Computed values

formula & symmetry & case & measured & method & remark & computed band gap [eV] \\
\hline
BeCN$_{2}$ & I$\bar{4}$m2 & uniaxially strained by +1% along [001] & - & MN15-L & - & 4.48 \\
Li$_{2}$Ba$_{2}$ZrS$_{5}$ & C2/m & - & - & WC & - & 0.79 \\
AgAlSe$_{2}$ & P3m1 & -1% equibiaxial strain in (0001) & unstrained AgAlSe2 (I-42d): band gap = 2.7 eV (powder, diffuse reflectance) & B3PW91 & - & 2.05 \\
RbTlPb2Cl6 & R3 & - & - & r2SCANh & - & 3.93 \\
Ca$_{3}$Ti$_{2}$O$_{7}$ & I4/mmm & - & Ca3Ti2O7 (Cmc21): band gap = 3.94 eV (single crystal, 300 K, optical absorption) & HSE06 & - & 3.43 \\
Cs$_{2}$ZnGeCl$_{6}$ & Fm$\bar{3}$m & - & - & PBEsol+D3(BJ) & - & 1.59 \\
InAl$_{3}$P$_{4}$ & P$\bar{4}$m2 & P = 2 GPa & - & GLLB-SC & - & 2.63 \\
Fr$_{2}$SeS$_{2}$ & Cmc2$_{1}$ & - & - & HSE06 & - & 2.16 \\
marcasite FeS2 & Pnnm & -0.75% biaxial strain in the (001) plane & - & HSEsol & - & 2.28 \\
15R-SiC & R3m & - & band gap = 2.9 eV (15R, 300 K) & TPSSh & - & 2.57 \\
delta-Pd$_{2}$Al$_{3}$ & P$\bar{3}$m1 & P = 4.5 GPa & - & HSE06 & - & 0.00 \\
Sr$_{6}$Ca$_{2}$N$_{4}$Se & R3m & +0.8% equibiaxial strain in (0001) & - & HSE06 & - & 0.76 \\
MgMoN2 & P63/mmc & -4.5% biaxial strain in the (10-10) plane & - & DSH & - & 1.20 \\
TeS$_{2}$ & C2 & - & - & r2SCANh & - & 1.87 \\
PbRuTeO$_{6}$ & P312 & - & - & PBEsol+DMFT & - & 0.35 \\
Ga$_{7}$P$_{3}$AsSb$_{3}$ & R3m & - & - & HSE12+SOC & doubtful: the gap is so narrow that the bands may be crossed or inverted & 0.12 \\
stannite Cu2CdSnSe4 & I-42m & +4.5% uniaxial strain along [001] & unstrained Cu2CdSnSe4 (I-42m): band gap = 0.96 eV & r2SCAN & - & 0.00 \\
BaSrMo$_{2}$O$_{8}$ & Pm & +1.6% equibiaxial strain in (100) & BaSrMo2O8 (alloy, I41/a): band gap = 4.71 eV (nanostructure, UV-visible absorption) & HSE06 & - & 5.62 \\
1T-SiTe$_{2}$ & P$\bar{3}$m1 & uniaxially strained by +1% along [11$\bar{2}$0] & - & r2SCAN & - & 0.00 \\
La3CuSnSe7 & P63 & -1.2% biaxial strain in the (0001) plane & - & HSE06 & - & 2.14 \\
TiIrZnAl & F$\bar{4}$3m & - & - & rVV10 & - & 0.24 \\
half-Heusler ZrPdSn & - & -1% equibiaxial strain in (111) & - & PBEsol & - & 0.46 \\
CuAu-type CuInSe$_{2}$ & - & - & CuInSe2 (I-42d): band gap = 1.06 eV (0 K) & HSE06 & - & 0.69 \\
AuCuGa$_{2}$Te$_{2}$Se$_{2}$ & C2 & - & - & HSE06 & - & 0.44 \\
BeCd2S3 & P3m1 & - & - & M06-SX & - & 2.62 \\
HfNbC$_{2}$ & R$\bar{3}$m & - & - & MGGAC & - & 0.00 \\
Sc$_{2}$GaN$_{3}$ & I4/mmm & - & - & M11 & - & 6.93 \\
K$_{2}$TeCl$_{4}$I$_{2}$ & I4/mmm & P = 4.5 GPa & - & r2SCAN & - & 1.49 \\
FeNi$_{2}$S$_{4}$ & C2/m & at the lattice parameters of FeNi$_{2}$Se$_{4}$ & - & optB86b-vdW & - & 0.00 \\
AgIn$_{3}$Ga$_{2}$S$_{4}$Se$_{4}$ & P$\bar{4}$ & - & - & BLYP & - & 0.17 \\
Al$_{4}$PAsSb$_{2}$ & R3m & +1.2% [1$\bar{1}$00]/[11$\bar{2}$0] shear strain & - & HSE06 & - & 1.13 \\
1T-PdSe$_{2}$ & - & P = 1 GPa & PdSe2 (layered pentagonal, Pbca) at ambient pressure: band gap = 0.49 eV (300 K, photoconductor spectral response) & vdW-DF-C09 & - & 0.00 \\